Calculated properties

Compound  Space group  experiment  Functional  Remark  V/N [A^3/atom]
Ni2Cu3Al3  #189  -  r2SCAN  -  12.3
TiCo5Al4  #123  -  MACE-MPA-0 (machine-learned potential)  -  11.9
LaY2Fe9  #166  -  PBEsol  -  14.6
SrCaPb2Te4  #10  -  PET-OMAD-S (machine-learned potential)  -  34.0
BaSb2  #141  BaSb2 (P21/m): volume 34.73 Å³/atom (293 K, diffraction)  PBEsol  -  31.6
BaSrZrTiO6  F-43m  -  PBEsol  -  13.2
Y3Sc3RhPbSi  #174  -  PBEsol  -  23.1
Ba4MnCuSi6  Fmm2  -  r2SCAN  not the ground state  26.0
AgCd2GaO4  I-42m  -  PBEsol  -  14.7
Ta3TiC2Sn2  #156  -  PBEsol  -  15.2
AlGa5N5P  #1  -  PET-OMat-S+D3(BJ) (machine-learned potential)  -  12.6
ScSbSe3  #8  -  rVV10  -  26.3
BaIrGe  P213  -  PET-MAD-S 1.6 (machine-learned potential)  -  25.6
Hg8N4ICl3  #164  -  SOGGA  -  26.7
Y2Sc4As3Te3  #2  -  r2SCAN  -  24.3
Zr4Ta4Rh  #139  -  r2SCAN+SOC  -  19.2
Co  #166  Co (Fm-3m): volume 11.13 Å³/atom (diffraction)  MEAM (force field)  -  11.4
Sr6AsP3  #8  -  PBEsol  -  30.1
MgI2  #156  MgI2 (P-3m1): volume 34.18 Å³/atom (150 K, diffraction)  r2SCAN+D3(BJ)  -  34.4
In3Al2B3P8  P222  -  PBEsol  -  18.3
Sr2SnSb2  Cmc21  -  PBEsol  -  33.4
Ba2SiTeS3  #9  -  r2SCAN  -  30.5
Nb4MoNi  #123  -  r2SCAN+rVV10  -  16.2
InGaAsP  #1  -  PBEsol  -  25.2